DFT results

PBE+D3(BJ) run on GeSiN2 (P3m1) finished: lattice parameter along the a axis = 2.942 Å, length of lattice vector c = 7.037 Å, density = 4.054 g cm⁻³, mean nearest-neighbor separation = 1.824 Å
PBE run on Rb2NaBiCl6 (P4/mmm), +1% biaxial strain in the (001) plane finished: lattice parameter along the a axis = 5.517 Å, length of lattice vector c = 11.35 Å, density = 2.960 g cm⁻³, mean nearest-neighbor separation = 2.863 Å, shortest Cl nearest-neighbour distance = 2.666 Å, first-shell Cl bond distance (max.) = 2.758 Å
PBE run on Ni2Al2Si (P63/mmc) finished: lattice parameter along the a axis = 3.757 Å, length of lattice vector c = 11.63 Å
r2SCAN run on Y2ScInN4 (I-4m2) finished: lattice parameter along the a axis = 4.775 Å, length of lattice vector c = 9.428 Å, density = 6.081 g cm⁻³, mean nearest-neighbor separation = 2.326 Å
rev-vdW-DF2 run on AlB2N3 (Cm), at 2 GPa finished: lattice parameter along the a axis = 12.68 Å, length of lattice vector b = 2.635 Å, length of lattice vector c = 7.402 Å, density = 2.777 g cm⁻³, mean nearest-neighbor separation = 1.509 Å, shortest Al nearest-neighbour distance = 1.766 Å
PBEsol run on Zr6FeTe2 (P-62m), +3% uniaxial strain along [1-100] finished: lattice parameter along the a axis = 7.893 Å, length of lattice vector c = 3.532 Å, density = 7.634 g cm⁻³, mean nearest-neighbor separation = 2.780 Å, shortest Te nearest-neighbour distance = 2.938 Å, first-shell Te bond distance (max.) = 3.088 Å [lab value: unstrained Zr6FeTe2 (P-62m): a = 7.752, c = 3.626 Å (single crystal, single-crystal diffraction)]
PBEsol run on Ba2ZrTiO6 (Fm-3m) finished: lattice parameter along the a axis = 8.142 Å, density = 6.273 g cm⁻³, mean nearest-neighbor separation = 2.169 Å
PBE run on SrPtZn (Ima2), +0.8% biaxial strain in the (001) plane finished: lattice parameter along the a axis = 4.742 Å, length of lattice vector b = 7.948 Å, length of lattice vector c = 7.296 Å, density = 8.409 g cm⁻³, mean nearest-neighbor separation = 2.769 Å, shortest Zn nearest-neighbour distance = 2.576 Å
PBE run on Ga3AlN4 (Cm), +2% biaxial strain in the (001) plane finished: lattice parameter along the a axis = 10.79 Å, length of lattice vector b = 3.255 Å, length of lattice vector c = 10.92 Å, density = 5.161 g cm⁻³, mean nearest-neighbor separation = 1.952 Å, shortest N nearest-neighbour distance = 1.916 Å
PBEsol run on HfSi5N8 (I-4), -1.6% uniaxial strain along [001] finished: lattice parameter along the a axis = 6.709 Å, length of lattice vector c = 6.479 Å, density = 4.907 g cm⁻³, mean nearest-neighbor separation = 1.756 Å, shortest N nearest-neighbour distance = 1.707 Å, first-shell N bond distance (max.) = 1.809 Å
PBE run on LaFe3Si2 (P6/mmm), +2.4% biaxial strain in the (0001) plane finished: lattice parameter along the a axis = 5.431 Å, density = 6.508 g cm⁻³, mean nearest-neighbor separation = 2.519 Å, shortest La nearest-neighbour distance = 3.136 Å, first-shell La bond distance (max.) = 3.264 Å
PBE run on Zr2Mo2InTe8 (Imm2), -0.5% biaxial strain in the (001) plane finished: lattice parameter along the a axis = 7.775 Å, length of lattice vector b = 8.307 Å, length of lattice vector c = 11.62 Å, density = 6.682 g cm⁻³, mean nearest-neighbor separation = 2.764 Å, shortest Mo nearest-neighbour distance = 2.697 Å
r2SCAN run on BaTiSi3O9 (P-6c2) finished: lattice parameter along the a axis = 6.654 Å, length of lattice vector c = 9.808 Å, density = 3.650 g cm⁻³, mean nearest-neighbor separation = 1.723 Å, shortest Ba nearest-neighbour distance = 2.771 Å, first-shell Ba bond distance (max.) = 2.771 Å [lab value: a = 6.643, c = 9.757 Å (benitoite), density = 3.7 g/cm³ (benitoite)]
PBEsol run on Li2InSb (P4/mmm), +2.4% biaxial strain in the (001) plane finished: lattice parameter along the a axis = 3.444 Å
r2SCAN run on NbMo (Cmm2), -0.5% biaxial strain in the (001) plane finished: lattice parameter along the a axis = 3.198 Å, length of lattice vector b = 4.560 Å, length of lattice vector c = 13.68 Å, density = 9.433 g cm⁻³, mean nearest-neighbor separation = 2.747 Å, shortest Mo nearest-neighbour distance = 2.688 Å
PBE run on γ-Co2SiO4, at 8 GPa finished: lattice parameter along the a axis = 8.058 Å, density = 5.331 g cm⁻³, mean nearest-neighbor separation = 1.769 Å, shortest Si nearest-neighbour distance = 1.649 Å, first-shell Si bond distance (max.) = 1.649 Å, volumetric strain = -3.616 % [lab value: Co2SiO4 (spinel, Fd-3m): a = 8.14 Å (high-pressure phase); Co2SiO4 (spinel, Fd-3m) at ambient pressure: density = 5.17 g/cm³]
PBE run on Gd3CeO4 (Amm2), at 15 GPa finished: lattice parameter along the a axis = 3.674 Å, length of lattice vector b = 7.357 Å, length of lattice vector c = 10.39 Å, density = 7.987 g cm⁻³, mean nearest-neighbor separation = 2.245 Å, shortest Ce nearest-neighbour distance = 2.237 Å
PBEsol run on Ag5As (R32), -1.6% biaxial strain in the (0001) plane finished: lattice parameter along the a axis = 4.952 Å, length of lattice vector c = 14.16 Å, density = 10.18 g cm⁻³, mean nearest-neighbor separation = 2.858 Å, shortest As nearest-neighbour distance = 2.859 Å, first-shell As bond distance (max.) = 2.880 Å
PBE+D3(BJ) run on W4SeTe7 (Pm) finished: lattice parameter along the a axis = 6.197 Å, length of lattice vector b = 3.460 Å, length of lattice vector c = 13.53 Å, density = 9.777 g cm⁻³, mean nearest-neighbor separation = 2.721 Å, conventional unit cell angle β = 91.90 °
LDA run on Mg6CdZnSe8 (Cmmm), -1% biaxial strain in the (100) plane finished: lattice parameter along the a axis = 7.691 Å, length of lattice vector b = 21.45 Å, length of lattice vector c = 3.771 Å, density = 5.099 g cm⁻³, mean nearest-neighbor separation = 2.665 Å, shortest Zn nearest-neighbour distance = 2.602 Å
r2SCAN run on TiWO4 (I-4m2), -0.75% biaxial strain in the (001) plane finished: lattice parameter along the a axis = 3.872 Å, length of lattice vector c = 8.640 Å, density = 7.581 g cm⁻³, mean nearest-neighbor separation = 1.938 Å, shortest O nearest-neighbour distance = 1.937 Å, first-shell O bond distance (max.) = 2.108 Å
r2SCAN run on GaBN2 (P3m1) finished: lattice parameter along the a axis = 2.886 Å, length of lattice vector c = 14.37 Å, density = 5.218 g cm⁻³, mean nearest-neighbor separation = 1.668 Å, shortest B nearest-neighbour distance = 1.501 Å, first-shell B bond distance (max.) = 1.534 Å
PBEsol run on CsCl-type RuAl finished: lattice parameter along the a axis = 2.976 Å, density = 8.069 g cm⁻³, mean nearest-neighbor separation = 2.577 Å, shortest Al nearest-neighbour distance = 2.577 Å, first-shell Al bond distance (max.) = 2.577 Å [lab value: a = 2.992 Å (diffraction), density = 7.87 g/cm³ (CsCl type (B2), theoretical density)]
PBEsol run on NbSe2F (Amm2), at 4 GPa finished: lattice parameter along the a axis = 4.032 Å, length of lattice vector b = 9.804 Å, length of lattice vector c = 9.909 Å, density = 4.576 g cm⁻³, mean nearest-neighbor separation = 2.229 Å, shortest Se nearest-neighbour distance = 2.375 Å